When Co2GaNb (Fm-3m) is measured, the volume is 13.17 Å³/atom (diffraction). Calculations on Co2GaNb (I4/mmm) with r2SCAN meta-GGA yield a volume of 13.0 Å³ per atom. With r2SCAN meta-GGA, we obtain for ordered Hg0.8Zn0.2S (I-4m2) a volume of 24.6 Å³ per atom. Calculations on Cr2PSiY (I4mm) with MACE-MPA-0 (machine-learned potential) (remark: not the ground state) yield a volume of 15.5 Å³ per atom. Calculations on GaLi3 (Fm-3m) with r²SCAN-L yield a volume of 15.5 Å³ per atom. As measured, FeS2 (Pa-3) at ambient pressure has a volume of 13.25 Å³/atom (diffraction). With GGA-PBEsol, we obtain for pyrite iron disulphide (at p = 15 GPa) a volume of 11.7 Å³ per atom. Calculations on Ag2Rb2Se4Ti (C222) with DFT-LDA yield a volume of 26.2 Å³ per atom. With PET-OMAD-S (machine-learned potential), we obtain for BaH2In2 (P-3m1) a volume of 20.1 Å³ per atom. Calculations on LiSc2 (P2_1/m) with GGA-PBEsol yield a volume of 21.7 Å³ per atom.